{"formula": "CuGaCr2Se6", "sg": "R3", "case": "ε_[0001] = -0.5%, uniaxial", "xc": "DFT (PBEsol)", "net magnetization [μB/atom]": 0.44}
{"formula": "La2MnAlO6", "sg": "P4/mmm", "xc": "DFT (PBE)", "remark": "doubtful", "net magnetization [μB/atom]": 0.35}
{"formula": "MnCoPdNi", "sg": "Pmm2", "case": "+2.25% biaxial strain in the (100) plane", "xc": "DFT (PBE)", "net magnetization [μB/atom]": 1.57}
{"formula": "VSe2", "sg": "Pnnm", "xc": "AM05", "net magnetization [μB/atom]": 0.33}
{"formula": "L10 iron palladium", "sg": "P4/mmm", "xc": "DFT (PBEsol)", "net magnetization [μB/atom]": 1.63, "measured": "Fe0.5Pd0.5 (alloy, Fm-3m): saturation moment per atom 1.586 μB"}
{"formula": "B2 MnNi", "xc": "AM05", "net magnetization [μB/atom]": 2.15}
{"formula": "La2TiVO6", "sg": "Fm-3m", "xc": "PBEsol+U", "net magnetization [μB/atom]": 0.30}
{"formula": "MnFePdNi5", "sg": "P4/mmm", "case": "ε_biax = -1.6% in the (100) plane", "xc": "DFT (PBEsol)", "net magnetization [μB/atom]": 1.22}
{"formula": "FeCo3B4", "sg": "Pm", "case": "ε_[001] = +1%, uniaxial", "xc": "DFT (PBE)", "net magnetization [μB/atom]": 0.12}
{"formula": "YMnGa", "sg": "P4/nmm", "xc": "DFT (PBEsol)", "net magnetization [μB/atom]": 0.78}
{"formula": "KNaFeF4", "sg": "I4mm", "case": "ε_[001] = +2%, uniaxial", "xc": "DFT-LDA", "net magnetization [μB/atom]": 0.00}
{"formula": "Co3Ni3Cd2C2", "sg": "P4mm", "xc": "DFT (PBE)", "net magnetization [μB/atom]": 0.10}
{"formula": "NdOCl (neodymium oxychloride)", "sg": "Cmme", "case": "ε = +2% along [100], all other strain components zero", "xc": "DFT (PBE)", "net magnetization [μB/atom]": 0.00}
{"formula": "Pb2FeNbO6", "sg": "P4/mmm", "xc": "DFT (PBEsol)", "remark": "not the ground state", "net magnetization [μB/atom]": 0.42}
{"formula": "ScCr3ZnO8", "sg": "P63mc", "xc": "r2SCAN meta-GGA", "net magnetization [μB/atom]": 0.54}
{"formula": "Cd3MnO4", "sg": "Pm-3m", "xc": "DFT-LDA", "net magnetization [μB/atom]": 0.00}